First-principles data

ordered Hf<sub>0.5</sub>Ti<sub>0.5</sub>O<sub>2</sub> [Pmmm], -1% biaxial strain in the (001) plane; r²SCAN; volume 11.3 Å³ per atom
ordered In<sub>1.5</sub>Al<sub>1.5</sub>N<sub>2</sub>P [Cm]; PET-OMat-S (machine-learned potential); shear modulus (Hill average) 41.64 GPa; Young's modulus (Hill average) 110.7 GPa; Poisson's ratio (Hill average) 0.329; Vickers hardness (empirical estimate) 6.288 GPa; longitudinal speed of sound in a polycrystal 5.883 km/s; transverse speed of sound in a polycrystal 2.971 km/s
Cu; AM05 (remark: doubtful); mean Fermi velocity 10.81 10⁵ m/s
HfNbTi<sub>2</sub>O<sub>8</sub> [P2]; MACE-MPA-0 (machine-learned potential); shear modulus (Hill average) 35.44 GPa; Young's modulus (Hill average) 98.66 GPa; Poisson's ratio (Hill average) 0.392; longitudinal speed of sound in a polycrystal 6.126 km/s; transverse speed of sound in a polycrystal 2.582 km/s; elastic Debye temperature 370.8 K
WS<sub>2</sub>, nanosheet; PBE; lowest optical phonon at the zone centre (negative if imaginary) 288.6 cm⁻¹
NaReO<sub>4</sub> [I4<sub>1</sub>/amd]; LDA; electron effective mass 3.00 electron masses
Bi<sub>2</sub>S<sub>3</sub>, nanosheet, -2% biaxial strain in its plane; r²SCAN; ionization energy 6.57 eV
HfNb<sub>2</sub>Si<sub>6</sub> [C222]; PBEsol; density of states within about 0.2 eV of the Fermi level 0.230 states/eV per atom
AlB<sub>5</sub>N<sub>4</sub>P<sub>2</sub> [P3m1]; HSE06; calculated smallest direct gap 1.528 eV
1T-HfS2 [P-3m1], +2% uniaxial strain along [1-100], other dimensions held; PBE+D3(BJ); hole mass (harmonic mean over directions) 0.700 m_e; energy relative to the unstrained cell 3.665 meV/atom; uniaxial stress, positive in tension 2.812 GPa
Au<sub>3</sub>VSe<sub>3</sub>S [R3m]; PBE; bulk modulus 32 GPa
IrCu<sub>2</sub>Al [R3m]; r2SCAN+rVV10; calculated band gap 0.00 eV
KMgSb [P4/nmm]; PET-OMat-S (machine-learned potential); volume 32.6 Å³ per atom; vs experiment: volume 31.65 Å³/atom (diffraction)
cubic CsPbBr<sub>3</sub>, +3% biaxial strain in the (111) plane; PET-OMat-S (machine-learned potential); volume 44.2 Å³ per atom; vs experiment: unstrained CsPbBr3 (Pm-3m): volume 40.45 Å³/atom (diffraction)
ordered WS<sub>1.5</sub>Se<sub>0.5</sub>, nanosheet; PBEsol; lattice constant a 3.176 Å; lattice constant b 5.496 Å; mean distance to the nearest neighbour 2.418 Å; height between the outermost atoms 3.290 Å; shortest distance from S to its first shell of neighbours 2.393 Å; longest distance from S to its first shell of neighbours 2.406 Å
anatase-type ZrO2 [I41/amd]; MACE-MPA-0 (machine-learned potential) (remark: without LO-TO splitting); highest zone-center phonon 541 cm⁻¹; vs experiment: ZrO2 (monoclinic, P21/c): highest zone-centre phonon 757 cm⁻¹ (highest Raman-active mode, Raman spectroscopy)
InGa<sub>5</sub>P<sub>6</sub> [P3m1]; GFN1-xTB (tight binding); shear modulus (Hill average) 37.44 GPa; Young's modulus (Hill average) 95.51 GPa; elastic constant C11 123.6 GPa; elastic constant C12 47.79 GPa; elastic constant C13 36.10 GPa; elastic constant C33 151.8 GPa
ordered In<sub>0.75</sub>Ga<sub>0.25</sub>Se [P3m1]; LDA (remark: doubtful: it includes the strain energy of another functional's geometry); formation energy -0.46 eV per atom
Ba<sub>2</sub>HfTaO<sub>6</sub> [P4/mmm]; PBE; volume 14.5 Å³ per atom
Nb2WCN2 [#44]; PBE; density of states within about 0.4 eV of the Fermi level 0.133 states/eV per atom; energy relative to the Amm2 order 5.594 meV/atom
ordered Mg<sub>0.375</sub>Zn<sub>0.625</sub>Te [Pm]; PET-MAD-S 1.6 (machine-learned potential); lowest optical phonon at the zone centre (negative if imaginary) 26.26 cm⁻¹
HfZrVN3 [P-3m1], P-3m1 order with 33% unlike pairs; PET-MAD-S 1.6 (machine-learned potential); bulk modulus 235 GPa
Tl<sub>4</sub>O<sub>3</sub>, nanosheet, +2% biaxial strain in its plane; PW91; calculated band gap 1.14 eV
ordered Ba<sub>0.5</sub>Ca<sub>0.5</sub>WO<sub>4</sub> [I-4], at 5 GPa; PBE0@PBE; calculated smallest direct gap 6.849 eV
RbCl [Pm-3m], +1% biaxial strain in the (110) plane; PBE; mean electronic relative permittivity 2.681; vs experiment: unstrained RbCl (phase not stated): electronic permittivity 2.19 (4 K)
omeiite (OsAs<sub>2</sub>) [Pnnm]; PET-OMAD-S+D3(BJ) (machine-learned potential); volume 16.4 Å³ per atom; vs experiment: volume 16.66 Å³/atom (298 K, diffraction)
CoNiB<sub>2</sub> [P2<sub>1</sub>/m], -2.4% uniaxial strain along [001]; r²SCAN (remark: doubtful: the average over energy may be far from the value at the Fermi level itself, and can even change the other way); density of states within about 0.2 eV of the Fermi level 0.426 states/eV per atom
Ti3NbN4 [P4/mmm], -1.2% uniaxial strain along [110]; PBE; density of states within about 0.2 eV of the Fermi level 0.428 states/eV per atom; uniaxial stress, positive in tension -7.242 GPa
ordered MnHf<sub>0.5</sub>Ti<sub>0.5</sub>O<sub>3</sub> [R3]; r²SCAN (remark: doubtful: it includes the strain energy of another functional's geometry); formation energy -2.92 eV per atom
KLuS<sub>2</sub> [R-3m], +3% biaxial strain in the (10-10) plane, other dimensions held; r²SCAN; lowest optical phonon at the zone centre (negative if imaginary) 82.81 cm⁻¹; mean electronic relative permittivity 4.396; long-wavelength refractive index (mean over directions) 2.097
ordered Hf<sub>0.5</sub>Zr<sub>0.5</sub>NiAl [Amm2], +1% biaxial strain in the (001) plane; PET-OMat-S (machine-learned potential); energy relative to the unstrained cell 2.215 meV/atom; mean in-plane stress, positive in tension 2.147 GPa
ordered SnSe<sub>0.25</sub>S<sub>0.75</sub> [Pm]; rev-vdW-DF2; mean distance from the Sn site to its 3 nearest neighbours 2.712 Å